Calculated properties

Mg2Pd2Al (Immm) by GGA-PBEsol (remark: without LO-TO splitting) → ω$_{max}$(Γ) 375 cm^-1
NaFeO6Br (P312), on the lattice of NaFeO6I by r²SCAN (remark: without LO-TO splitting) → ω$_{max}$(Γ) 685 cm^-1
AgLaSb (P$\bar{6}$m2, #187) by r²SCAN (remark: without LO-TO splitting) → ω$_{max}$(Γ) 183 cm^-1
BiBaNa (F$\bar{4}$3m, #216) by GGA-PBEsol (remark: doubtful: two programs disagree under PBEsol; without LO-TO splitting) → ω$_{max}$(Γ) 122 cm^-1
Te$_{2}$Se (P6$_{3}$mc, #186), pressure: 3 GPa by BEEF-vdW (remark: without LO-TO splitting) → ω$_{max}$(Γ) 199 cm^-1
gamma-molybdenum monocarbide, biaxially strained by +2% in the (0001) plane by r²SCAN (remark: without LO-TO splitting) → ω$_{max}$(Γ) 578 cm^-1
YGe$_{2}$TaO$_{8}$ (I$\bar{4}$m2, #119) by r2SCAN+D3(BJ) (remark: without LO-TO splitting) → ω$_{max}$(Γ) 917 cm^-1
Ag$_{8}$Zr$_{3}$Hf (Immm, #71), fixed HfZr$_{3}$Pd$_{8}$ cell by PET-OMAD-S (machine-learned potential) (remark: without LO-TO splitting) → ω$_{max}$(Γ) 231 cm^-1
NaRbO (F$\bar{4}$3m, #216) by GGA-PBEsol (remark: without LO-TO splitting) → ω$_{max}$(Γ) 225 cm^-1
monoclinic BiBa$_{2}$SbO$_{6}$, under uniaxial strain of +2% in the [100] direction by GGA-PBEsol (remark: without LO-TO splitting) → ω$_{max}$(Γ) 650 cm^-1
BaAg2Si2 (I4/mmm), +2% biaxial strain in the (110) plane by PET-OMat-S (machine-learned potential) (remark: without LO-TO splitting) → ω$_{max}$(Γ) 325 cm^-1
BiInSb2S6 (Cm), at 2 GPa by HSE06+D3(BJ) (remark: without LO-TO splitting) → ω$_{max}$(Γ) 319 cm^-1
SnZnCl$_{6}$ (R$\bar{3}$, #148), fixed CdSnCl$_{6}$ cell by HSE (remark: without LO-TO splitting) → ω$_{max}$(Γ) 304 cm^-1
Cs2MgH4 (I4/mmm) by r²SCAN (remark: without LO-TO splitting) → ω$_{max}$(Γ) 1051 cm^-1
B2 MnNi (Pm$\bar{3}$m, #221), under uniaxial strain of +0.8% in the [110] direction by PET-OMat-S (machine-learned potential) (remark: without LO-TO splitting) → ω$_{max}$(Γ) 244 cm^-1
Ca2RhCuGa (Imm2) by GGA-PBEsol (remark: without LO-TO splitting) → ω$_{max}$(Γ) 234 cm^-1
GaRuGe (F$\bar{4}$3m, #216) by HISS (remark: without LO-TO splitting) → ω$_{max}$(Γ) 188 cm^-1
Ba2InSbO6 (Fm-3m) by GGA-PBEsol (remark: without LO-TO splitting) → ω$_{max}$(Γ) 738 cm^-1
Ga4NAs2Bi (I-42m) by GGA-PBEsol (remark: without LO-TO splitting) → ω$_{max}$(Γ) 519 cm^-1
BaHBrCl (Pm), at 1 GPa by GGA-PBEsol (remark: without LO-TO splitting) → ω$_{max}$(Γ) 4126 cm^-1
Pb2SnS3 (P-3m1) by GGA-PBEsol (remark: without LO-TO splitting) → ω$_{max}$(Γ) 234 cm^-1
Zn$_{4}$HgTe$_{5}$ (R3m, #160) by PET-OMat-S (machine-learned potential) (remark: without LO-TO splitting) → ω$_{max}$(Γ) 184 cm^-1
scheelite SrWO4 (I41/a), -0.8% uniaxial strain along [110] by r²SCAN (remark: without LO-TO splitting) → ω$_{max}$(Γ) 934 cm^-1 [experimental value: unstrained SrWO4 (I41/a): highest zone-centre phonon 921 cm⁻¹ (room-temperature Raman scattering)]
Mo$_{4}$W$_{5}$ (I4/mmm, #139), (100) biaxial strain, ε$_{∥}$ = -3%, ε$_{⊥}$ = 0 by PET-OMAD-S (machine-learned potential) (remark: without LO-TO splitting) → ω$_{max}$(Γ) 279 cm^-1
HgCuAuGeS$_{4}$ (I$\bar{4}$, #82), fixed AuCuHgSiS$_{4}$ cell by r²SCAN (remark: without LO-TO splitting) → ω$_{max}$(Γ) 375 cm^-1
V2O (P-3m1) by GGA-PBEsol (remark: without LO-TO splitting) → ω$_{max}$(Γ) 500 cm^-1
wurtz-stannite CdAg$_{2}$SiS$_{4}$, biaxially strained by -0.8% in the (010) plane by r²SCAN (remark: without LO-TO splitting) → ω$_{max}$(Γ) 523 cm^-1
VNb$_{2}$B$_{4}$ (Immm, #71) by GGA-PBEsol (remark: without LO-TO splitting) → ω$_{max}$(Γ) 921 cm^-1
ZnHg$_{2}$CdTe$_{4}$ (I$\bar{4}$, #82) by r²SCAN (remark: without LO-TO splitting) → ω$_{max}$(Γ) 170 cm^-1
CaPS$_{2}$Br (C2/m, #12) by rev-vdW-DF2 (remark: without LO-TO splitting) → ω$_{max}$(Γ) 450 cm^-1
InRuSr$_{2}$O$_{6}$ (Fm$\bar{3}$m, #225) by SevenNet-0 (machine-learned potential) (remark: not the ground state; without LO-TO splitting) → ω$_{max}$(Γ) 774 cm^-1
iron diboride (FeB$_{2}$) (Pmmn, #59), fixed RuB$_{2}$ cell by PET-OMat-S (machine-learned potential) (remark: without LO-TO splitting) → ω$_{max}$(Γ) 722 cm^-1